First-principles data

TlCd (space group P4/mmm) / DFT-PBEsol / bulk elastic modulus: 40 GPa
Li2NaAs (space group No. 225) / PET-OMat-S (machine-learned potential) / bulk elastic modulus: 33 GPa
delafossite copper aluminum oxide (space group No. 166), under 6 GPa pressure / DFT-PBEsol / bulk elastic modulus: 207 GPa; vs experimental value: CuAlO2 (R-3m): bulk modulus = 200 GPa (high-pressure X-ray diffraction)
B2 AgMg / DFT-PBE / bulk elastic modulus: 64 GPa; vs experimental value: bulk modulus = 66 GPa
KAg3Cl4 (space group Pm-3m) / DFT-PBEsol / bulk elastic modulus: 43 GPa
AlCuRh2 (space group No. 25) / DFT-r2SCAN / bulk elastic modulus: 210 GPa
ZrMoSi2 (space group R-3m), on the lattice of ZrTaSi2 / DFT-PBEsol / bulk elastic modulus: 125 GPa
B2 AuY / DFT-PBEsol / bulk elastic modulus: 97 GPa
B2 CuPd (space group Pm-3m) / MACE-MPA-0 (machine-learned potential) / bulk elastic modulus: 144 GPa
clausthalite (lead selenide) / DFT-PBEsol / bulk elastic modulus: 54 GPa; vs experimental value: bulk modulus = 54 GPa (clausthalite)
W2Nb2CN (space group No. 99) / PET-MAD-S 1.6 (machine-learned potential) / bulk elastic modulus: 266 GPa
anti-CdCl2-type cesium oxide, under 3 GPa pressure / PET-OMAD-S (machine-learned potential) / bulk elastic modulus: 27 GPa
fcc rhodium / DFT-PBEsol / bulk elastic modulus: 297 GPa; vs experimental value: bulk modulus = 270.4 GPa (300 K)
Bi3Ba (space group No. 221) / optB88-vdW / bulk elastic modulus: 39 GPa
NbTaC (space group No. 156) / DFT-PBEsol / bulk elastic modulus: 254 GPa
NbWMo2 (space group Fm-3m) / DFT-r2SCAN / bulk elastic modulus: 262 GPa
VAlC2 (space group No. 166) / DFT-PBEsol / bulk elastic modulus: 259 GPa
Al (space group Fm-3m), at 3 GPa / PET-OMAD-S (machine-learned potential) / bulk elastic modulus: 91 GPa; vs experimental value: Al (fcc, Fm-3m) at ambient pressure: bulk modulus = 72.2 GPa (298 K)
Al2RhTa (space group No. 123) / DFT-r2SCAN / bulk elastic modulus: 184 GPa
AlBN2 (space group P-4m2) / DFT-PBEsol / bulk elastic modulus: 268 GPa
hafnium (space group No. 225) / RPBE / bulk elastic modulus: 109 GPa; vs experimental value: Hf (P63/mmc): bulk modulus = 109 GPa (300 K)
Al2PSb (space group No. 115), uniaxial [100] strain of +1% / DFT-PBEsol / bulk elastic modulus: 66 GPa
RbO3Cl (space group No. 160) / DFT-PBEsol / bulk elastic modulus: 17 GPa
rock-salt lanthanum phosphide, under 2 GPa pressure / DFT-PBEsol / bulk elastic modulus: 86 GPa; vs experimental value: LaP (Fm-3m) at ambient pressure: bulk modulus = 67 GPa